{"compound": "SiGe7", "space_group": "P-43m", "system": "(110) in-plane biaxial strain of -2%", "method": "GGA-PBEsol", "lowest q = 0 optical phonon frequency ν_opt (minus sign if imaginary) [cm-1]": 64.56}
{"compound": "Cr3MnSe4", "space_group": "P2/m", "system": "[100] axis strained uniaxially by +3.6%", "method": "GGA-PBE", "magnetic moment [μB/atom]": 0.10}
{"compound": "Ni3ZnN", "space_group": "Pm-3m", "method": "revPBE", "computed Eg [eV]": 0.00, "experiment": "band gap = 0 eV (perovskite, a metal, no gap)"}
{"compound": "β-quartz SiO2", "system": "[1-100] axis strained uniaxially by -3%", "method": "Tersoff (force field)", "strain energy [meV atom⁻¹]": 3.336, "axial stress under uniaxial loading (tensile positive) [GPa]": -2.403}
{"compound": "Ge3Si", "space_group": "P3m1", "system": "(0001) in-plane biaxial strain of +1.5%", "method": "GFN1-xTB (tight binding)", "strain energy [meV atom⁻¹]": 4.866, "⟨σ∥⟩ (tension positive) [GPa]": 2.080}
{"compound": "Pt2Ni2GeSi3", "space_group": "Pm", "system": "(001) in-plane biaxial strain of -0.8%", "method": "GGA-PBEsol", "volume [A^3/atom]": 13.6}
{"compound": "CuIn", "space_group": "P3m1", "method": "GGA-PBEsol", "volume [A^3/atom]": 17.9}
{"compound": "PdNiPb", "space_group": "P4/nmm", "method": "SevenNet-0 (machine-learned potential)", "formation energy from the elements [eV atom⁻¹]": -0.04}
{"compound": "HfSiC2", "space_group": "P6_3mc", "method": "GGA-PBE", "directionally averaged hole effective mass (harmonic mean) [mₑ]": 0.438, "Voigt–Reuss–Hill shear modulus [GPa]": 56.81, "isotropic Young's modulus in the Voigt–Reuss–Hill (VRH) scheme [GPa]": 152.6, "C11 [GPa]": 274.4, "C12 [GPa]": 90.87}
{"compound": "Fe2CoNi", "space_group": "P2/m", "method": "GGA-PBE", "distance from cobalt to the closest atom in its first coordination shell [angstrom]": 2.433, "distance from Co to its farthest first-shell neighbor [angstrom]": 2.474}
{"compound": "GaAlO3", "space_group": "R3c", "method": "PBEsol+D3(BJ)", "remark": "doubtful: it includes the strain energy of another functional's geometry", "total-energy difference E − E(ordered R32) [meV atom⁻¹]": -6.958}
{"compound": "Al3In", "space_group": "I4/mmm", "system": "(001) in-plane biaxial strain of -1%", "method": "GGA-PBEsol", "remark": "doubtful: the k-mesh, or the interpolation on it, may be too coarse", "lowest q = 0 optical phonon frequency ν_opt (minus sign if imaginary) [cm-1]": 122.5}
{"compound": "KInP2S7", "space_group": "C2", "method": "GGA-PBEsol", "volume [A^3/atom]": 24.8, "experiment": "volume = 24.74 Å³/atom (diffraction)"}
{"compound": "NbSiC2", "space_group": "R3m", "system": "+4.5% shear strain between [1-100] and [11-20]", "method": "PET-OMAD-S (machine-learned potential)", "strain energy [meV atom⁻¹]": 8.451, "shear stress [GPa]": 5.337}
{"compound": "TaO2F", "space_group": "P4_2/mmc", "system": "(001) in-plane biaxial strain of +3%", "method": "GGA-PBE", "strain perpendicular to the (001) plane [%]": -0.316}
{"compound": "Pt2CuAl2", "space_group": "P3m1", "method": "LDA (VWN)", "N(E) within ~0.2 eV of EF [states/eV per atom]": 0.456}